Calculated properties

[DFT (PBEsol)] Sc3Ti3W2Zn4 [No. 139]: V/N = 16.6 Å3/atom
[HSEsol] TiNb3CN3 [Pm-3m]: V/N = 10.2 Å3/atom
[r2SCAN meta-GGA] InBi [No. 216]: V/N = 38.6 Å3/atom; vs lab value: InBi (P4/nmm): volume 29.88 Å³/atom (diffraction)
[HSE06 hybrid DFT] Ta2CuAgAl2 [No. 12]: V/N = 15.4 Å3/atom
[r2SCAN meta-GGA] Au3InBi2 [No. 139]: V/N = 24.8 Å3/atom
[r²SCAN+rVV10] Sc2TiMnAu8 [No. 139]: V/N = 17.3 Å3/atom
[r2SCAN meta-GGA] ScRh2NiB [No. 123], (110) in-plane biaxial strain of -1.5%: V/N = 12.7 Å3/atom
[HSE12s] HfTiPd2W2 [No. 44], +2.25% strain applied along the [010] axis: V/N = 17.1 Å3/atom
[MACE-MPA-0 (machine-learned potential)] GeS2 [No. 122], (110) in-plane biaxial strain of +1.2%: V/N = 25.6 Å3/atom; vs lab value: unstrained GeS2 (I-42d): volume 22.88 Å³/atom (diffraction)
[r2SCAN meta-GGA] HgSiSe [No. 31]: V/N = 25.5 Å3/atom
[SOGGA] VRuCu2 [P4/mmm]: V/N = 12.1 Å3/atom
[rigid-ion Morse (force field)] Gd2Si2O7 [No. 12], (100) in-plane biaxial strain of -0.75%: V/N = 13.5 Å3/atom; vs lab value: unstrained Gd2Si2O7 (P-1): volume 12.29 Å³/atom (diffraction)
[vdW-DF2] CuCdI3 [C2/m]: V/N = 37.7 Å3/atom
[r²SCAN+D4] Ba2LaAgF8 [No. 139]: V/N = 17.8 Å3/atom
[HSE06 hybrid DFT] Nb5Ni [P4/mmm]: V/N = 16.6 Å3/atom; vs lab value: Nb5Ni (Fd-3m): volume 16.44 Å³/atom (diffraction)
[PET-MAD-S 1.6 (machine-learned potential)] Ba2BiTaO6 [R-3], at 5 GPa: V/N = 15.2 Å3/atom
[MACE-MPA-0 (machine-learned potential)] PbGeSi [No. 2]: V/N = 27.4 Å3/atom
[HSE06 hybrid DFT] ordered In0.75Al0.25As [No. 38]: V/N = 27.0 Å3/atom
[r2SCAN meta-GGA] AlBN2 [No. 115]: V/N = 8.0 Å3/atom
[DFT (PBEsol)] ordered SrSe0.8Te0.2 [No. 71]: V/N = 31.0 Å3/atom
[HSE06 hybrid DFT] La3AuAl3Si2 [No. 189]: V/N = 22.5 Å3/atom
[WC] ordered HgS0.5Te0.5 [No. 156]: V/N = 30.1 Å3/atom
[optB88-vdW] PdSi [No. 63]: V/N = 15.9 Å3/atom; vs lab value: PdSi (Pnma): volume 14.51 Å³/atom (diffraction)
[DFT (PBEsol)] NbN [I41md], -1.2% biaxial strain in the (001) plane: V/N = 10.5 Å3/atom; vs lab value: unstrained NbN (Fm-3m): volume 10.52 Å³/atom (diffraction)
[PET-MAD-S 1.6 (machine-learned potential)] RbKP2F8 [No. 5]: V/N = 17.1 Å3/atom
[DFT (PBEsol)] chalcopyrite MgSiP2 [I-42d], -1.5% uniaxial strain along [001]: V/N = 20.6 Å3/atom; vs lab value: unstrained MgSiP2 (I-42d): volume 20.65 Å³/atom (diffraction)
[DFT (PBEsol)] tetragonal YSi2, -3% strain applied along the [100] axis: V/N = 18.6 Å3/atom; vs lab value: unstrained YSi2 (P6/mmm): volume 17.53 Å³/atom (diffraction)
[HSE06 hybrid DFT] Cs2K2Mg4Bi3Sb [No. 107]: V/N = 36.6 Å3/atom
[MACE-MPA-0 (machine-learned potential)] KCd2InSe4 [I-42m], +1% biaxial strain in the (001) plane (remark: doubtful: it relaxed to a cell whose proportions differ from the given one's by over 8%): V/N = 32.5 Å3/atom
[r²SCAN+D3(BJ)-ATM] MgY2F8 [No. 12], +3% strain applied along the [010] axis: V/N = 13.1 Å3/atom
[r2SCAN meta-GGA] Ca3Cu2Zn2P4 [No. 164], -1.5% strain applied along the [0001] axis: V/N = 18.4 Å3/atom; vs lab value: unstrained Ca3Cu2Zn2P4 (P-3m1): volume 18.71 Å³/atom (diffraction)
[PET-OMAD-S (machine-learned potential)] Mg2Cd3S2Se3 [No. 160]: V/N = 25.9 Å3/atom